Calculations on zirconium(IV) nitride (Zr$_{3}$N$_{4}$) [R$\bar{3}$m] with PBEsol yield a mean atomic volume of 12.1 Å^3/atom. In the lab, Zr3N4 (I-43d) shows a volume of 10.94 Å³/atom (diffraction).
Calculations on In4SiS4 [Cc] with PET-OMat-S (machine-learned potential) (remark: doubtful: it relaxed to a cell whose proportions differ from the given one's by over 8%) yield a mean atomic volume of 27.6 Å^3/atom.
Calculations on MnPd$_{11}$ [Immm] ((001) plane strained biaxially by -0.8%) with PET-OMat-S (machine-learned potential) (remark: not the ground state) yield a mean atomic volume of 15.1 Å^3/atom.
With HSE06, we obtain for Pb$_{2}$Cu$_{2}$ZnO$_{2}$S$_{2}$ [I4/mmm] a mean atomic volume of 15.9 Å^3/atom.
Calculations on Ag$_{2}$HgPbS$_{2}$Te$_{2}$ [Aem2] with r2SCAN yield a mean atomic volume of 29.8 Å^3/atom.
With HSE06, we obtain for YRu$_{2}$GaC [Cmcm] a mean atomic volume of 15.5 Å^3/atom.
With PBEsol, we obtain for KTi2PbO6 [C2/c] a mean atomic volume of 15.7 Å^3/atom.
With BEEF-vdW, we obtain for Pt3PdS8 [R-3m] a mean atomic volume of 21.9 Å^3/atom.
Calculations on Mn2Fe3Co2 [I4mm] with PBEsol (remark: doubtful) yield a mean atomic volume of 10.4 Å^3/atom.
Calculations on BiAs$_{5}$Se$_{6}$Te$_{3}$ [P3m1] with r2SCAN+D3(BJ) yield a mean atomic volume of 25.4 Å^3/atom.
Calculations on Ti$_{2}$Co$_{5}$NiAl$_{4}$ [I4/mmm] with HSE06 yield a mean atomic volume of 11.8 Å^3/atom.
With PBEsol+D3(BJ), we obtain for PbHg$_{2}$Te$_{3}$ [P$\bar{3}$m1] (at a pressure of 1 GPa) a mean atomic volume of 27.3 Å^3/atom.
Calculations on bismuth (Bi) [Pnma] (at a pressure of 6 GPa) with LDA yield a mean atomic volume of 28.3 Å^3/atom. Experiment gives Bi (R-3m) at ambient pressure a volume of 35.07 Å³/atom (78 K, diffraction).
With HSE06, we obtain for Cu$_{2}$Al$_{3}$ [I4/mmm] a mean atomic volume of 14.2 Å^3/atom.
With PBEsol, we obtain for Ga8N4P2SbAs [Cm] a mean atomic volume of 16.6 Å^3/atom.
Calculations on ordered LaTa$_{0.5}$Nb$_{0.5}$O$_{4}$ [C2] ((100) plane strained biaxially by -1.6%) with r2SCAN yield a mean atomic volume of 13.6 Å^3/atom.
With MACE-MPA-0 (machine-learned potential), we obtain for Ag$_{2}$CuAl$_{4}$ [R3m] ((0001) plane strained biaxially by -3%) a mean atomic volume of 15.4 Å^3/atom.
Calculations on ordered Hf$_{0.5}$Ti$_{1.5}$Sn [P$\bar{3}$m1] (P$\bar{3}$m1 ordering, 57% unlike pairs) with PBEsol yield a mean atomic volume of 18.4 Å^3/atom.
With MACE-MPA-0 (machine-learned potential), we obtain for Ag$_{3}$Au$_{3}$O$_{4}$ [R$\bar{3}$m] (under uniaxial strain of +3.6% in the [0001] direction) a mean atomic volume of 17.8 Å^3/atom.
Calculations on Ti$_{3}$GaC [Pm$\bar{3}$m] with TPSS yield a mean atomic volume of 14.2 Å^3/atom.
With HSE06+D3, we obtain for C$_{26}$H$_{8}$F$_{4}$N$_{4}$S$_{2}$ [P2$_{1}$/c] (at a pressure of 1 GPa) a mean atomic volume of 11.1 Å^3/atom. Experiment gives C26H8F4N4S2 (P21/c) at ambient pressure a volume of 12.05 Å³/atom (298 K, diffraction).
With PBEsol, we obtain for TiNbCo$_{4}$ [F$\bar{4}$3m] a mean atomic volume of 11.9 Å^3/atom.
Calculations on Rb2CoF6 [Fm-3m] with CHGNet 0.3.0 (machine-learned potential) yield a mean atomic volume of 17.7 Å^3/atom. When it is measured, the volume is 16.82 Å³/atom (diffraction).
Calculations on ordered Ta$_{0.6}$Nb$_{0.4}$C [Immm] with r2SCAN yield a mean atomic volume of 11.2 Å^3/atom.